Calculated properties

SnAu$_{2}$S$_{2}$Se (Cmc2$_{1}$, #36) was studied in PET-OMAD-S+D3(BJ) (machine-learned potential), where its bulk modulus K equals 31 GPa.
Within r2SCAN+rVV10, MoOF$_{4}$ (C2/c, #15) is found to have an average volume per atom of 13.9 Å3/atom. When MoOF4 (P21/c) is measured, the volume is 15.25 Å³/atom (diffraction).
Ni$_{4}$Pd$_{4}$Fe (C2/m, #12) (under biaxial strain of +2% in the (100) plane) was studied in r²SCAN, where its magnetic moment equals 0.88 μB/atom.
Zn$_{2}$TlRbP$_{2}$ (P-3m1, #164) was studied in PET-OMat-S (machine-learned potential), where its bulk modulus K equals 36 GPa.
rock-salt GeSe (Fm-3m, #225) was studied in PET-MAD-S 1.6 (machine-learned potential) (remark: doubtful: it includes the strain energy of another functional's geometry), where its relative energy E$_{rel}$ (reference: Pmma structure) equals 94.90 meV per atom.
PtCo (P-3m1, #164) (constrained to the CoNi lattice) was studied in PBEsol+SOC, where its magnetic moment equals 0.94 μB/atom. Measurements on unstrained PtCo (tetragonal, P4/mmm) find a saturation moment per atom of 1.18 μB.
Within HSE, SnMoSe4 (Cm) (at 4 GPa) is found to have a D(E) averaged from about 0.2 eV below to about 0.2 eV above E$_{F}$ of 0.260 states/eV per atom.
Within PET-OMat-S+D3(BJ) (machine-learned potential), Sn$_{2}$ZrS$_{2}$Se$_{4}$ (Cm, #8) is found to have a softest optical mode frequency at q = 0 (negative if unstable) of 36.25 1/cm.
Fe$_{2}$Y (Fd-3m, #227) was studied in r2SCAN+SOC, where its D(E) averaged from about 0.2 eV below to about 0.2 eV above E$_{F}$ equals 0.860 states/eV per atom, its max. atomic spin moment m$_{s}$ equals 2.349 μ_B and its maximum absolute local orbital moment equals 0.036 μ_B. In experiments on it, the ordered moment is 1.77 μB (cubic, for Fe, from net magnetization and neutron Y moment).
Within HSEsol, BiSH (P3m1, #156) (constrained to the BiSF lattice) is found to have a calculated smallest direct gap of 1.484 eV.
Y3Sb2Se (Immm) was studied in HSE12s+SOC, where its D(E) averaged from about 0.2 eV below to about 0.2 eV above E$_{F}$ equals 0.246 states/eV per atom.
GaMnGe (P4/nmm, #129) (under biaxial strain of +2.4% in the (001) plane) was studied in LDA+SOC, where its calculated band gap equals 0.00 eV.
Nb$_{2}$WS$_{2}$Te$_{4}$ (P3m1, #156) was studied in rev-vdW-DF2, where its D(E) averaged from about 0.2 eV below to about 0.2 eV above E$_{F}$ equals 1.005 states/eV per atom.
Within TASK, C$_{4}$H$_{8}$N$_{3}$O$_{4}$As (P1, #1) (remark: doubtful) is found to have an effective mass of electrons of 6.38 mₑ.
USnS (P4/nmm) was studied in HSEsol, where its calculated band gap equals 0.00 eV.
Pb3Sn3Se4Te2 (C2/m) (+6.75% shear strain between [010] and [001]) was studied in PET-OMAD-S (machine-learned potential), where its energy relative to the unstrained structure equals 4.136 meV per atom and its shear stress τ equals 0.692 GPa.
Co$_{3}$Sc$_{4}$ (R-3m, #166) (constrained to the Sc$_{4}$Ir$_{3}$ lattice) was studied in HSE, where its D(E) averaged from about 0.2 eV below to about 0.2 eV above E$_{F}$ equals 0.606 states/eV per atom.
Within r²SCAN, SrBaNa$_{2}$B$_{2}$O$_{6}$ (C2/m, #12) (ordered, space group C2/m, 60% unlike pairs) is found to have a formation energy of -2.78 eV atom⁻¹.
RhCaO$_{6}$Br (P312, #149) was studied in GGA-PBEsol (remark: doubtful), where its mean clamped-ion dielectric constant equals 14.44 and its directionally averaged long-wavelength refractive index equals 3.800.
Within AM05, AuCoBa$_{2}$N$_{2}$ (Pmmm, #47) (constrained to the Ba$_{2}$CoCuN$_{2}$ lattice) is found to have a D(E) averaged from about 0.4 eV below to about 0.4 eV above E$_{F}$ of 0.632 states/eV per atom and a max. atomic spin moment m$_{s}$ of 0.689 μ_B.
La2Ir3NiP4 (P-4m2) (+3.6% shear strain between [110] and [001]) was studied in r²SCAN (remark: doubtful: the cells may differ in a second way, such as a distortion that only some of them made, so their differences needn't come from the stated change), where its average nearest-neighbor distance equals 2.509 Å, its minimum first-shell coordination distance d$_{min}$ of P equals 2.341 Å and its distance from P to its farthest first-shell neighbor equals 2.549 Å.
Mo$_{3}$Cr$_{4}$ (C2/m, #12) (under biaxial strain of +0.75% in the (001) plane) was studied in r²SCAN, where its cell length a equals 9.015 Å, its unit-cell parameter b equals 4.239 Å, its lattice constant c equals 4.933 Å, its crystal density equals 8.781 g/cc, its average nearest-neighbor distance equals 2.554 Å and its minimum first-shell coordination distance d$_{min}$ of Mo equals 2.578 Å.
CF$_{5}$NS$_{2}$ (P-1, #2) (under 3 GPa) was studied in sX-LDA, where its calculated band gap equals 4.17 eV.
V$_{3}$B$_{4}$ (Immm, #71) was studied in EV93, where its D(E) averaged from about 0.2 eV below to about 0.2 eV above E$_{F}$ equals 0.409 states/eV per atom.